DFT results

Cu₄Cl₃Br in P3m1 ([11̄00] axis strained uniaxially by -1.2%) was studied in PBEsol, where its volume equals 19 Å³/atom. Experimentally, CoGe (P213) has a = 4.631 Å (B20 (FeSi type), X-ray powder diffraction). Experimentally, CoGe (Ni3Sn4 type, C2/m) has a density of 8.24 g/cm³ (pycnometric). Within PBEsol, B20 CoGe is found to have a density of 9.166 g/cm³, a mean distance to the nearest neighbour of 2.361 Å, a lattice constant a of 4.568 Å and a shortest distance from Co to another atom of 2.361 Å. WMoCu₅Ir in Amm2 was studied in LDA, where its density of states within about 0.2 eV of the Fermi level equals 0.641 states/eV per atom. Within LDA, InScZnO₄ in R3m (using the InGaZnO₄ cell parameters) is found to have a mean distance to the nearest neighbour of 1.960 Å and a mean distance from the Sc site to its 5 nearest neighbours of 1.959 Å. Within PBE, a nanosheet of ZrSSe (using the SnSSe cell parameters) is found to have a mean distance to the nearest neighbour of 2.625 Å, a height between the outermost atoms of 2.989 Å and a mean distance from the Zr site to its 6 nearest neighbours of 2.649 Å. Within PBE+D3(BJ), ZnSiN₂ in R3m is found to have a hole mass (harmonic mean over directions) of 0.575 m_e, a shear modulus (Hill average) of 91.85 GPa, a Young's modulus (Hill average) of 235.5 GPa, an elastic constant C11 of 327.1 GPa and an elastic constant C12 of 115.8 GPa. As measured, Te (P3221) has a = 4.457, c = 5.927 Å (trigonal (A8)) and a density of 6.23 g/cm³ (A8, X-ray). Within PBEsol, trigonal Te in P3₂21 is found to have a lattice constant a of 4.297 Å, a lattice constant c of 5.951 Å and a density of 6.682 g/cm³. Within MACE-MPA-0 (machine-learned potential), GaSn₁₁ in Cm is found to have a volume of 28 Å³/atom. Ga3AlSb4 in Cm (+1.2% biaxial strain in the (001) plane) was studied in PBEsol+D3(BJ), where its volume equals 29 Å³/atom. Hf₃V₂Se₈Te₂ in P3m1 was studied in LDA, where its density of states within about 0.4 eV of the Fermi level equals 0.495 states/eV per atom, its spin polarisation near the Fermi level equals 54.39 % and its largest spin moment on one atom equals 1.404 μB. In experiments on HfO2 (monoclinic, P21/c), the smallest direct gap is 5.61 eV (powder, 300 K, diffuse reflectance). Within HSE06, tetragonal HfO₂ is found to have a calculated smallest direct gap of 6.416 eV. In₂Ga₂SSe₃ in R3m (+1.6% biaxial strain in (0001), no Poisson relaxation) was studied in PBE+D3(BJ), where its mean distance to the nearest neighbour equals 2.559 Å, its shortest distance from Se to its first shell of neighbours equals 2.523 Å and its longest distance from Se to its first shell of neighbours equals 2.636 Å. AuCuNiSn in F4̄3m was studied in PBE, where its volume equals 16 Å³/atom. Within LDA, MnPtS₂ in P3̄m1 (remark: not the ground state) is found to have a volume of 14 Å³/atom. Within LAK, ZrSi₄C₅ in R3m is found to have a calculated smallest direct gap of 1.111 eV. PtNiSi in F-43m was studied in PBEsol, where its density of states within about 0.2 eV of the Fermi level equals 0.514 states/eV per atom, its mean Fermi velocity equals 5.595 10⁵ m/s, its shear modulus (Hill average) equals 46.34 GPa, its Young's modulus (Hill average) equals 129.4 GPa, its elastic constant C11 equals 249.4 GPa and its elastic constant C12 equals 189.0 GPa.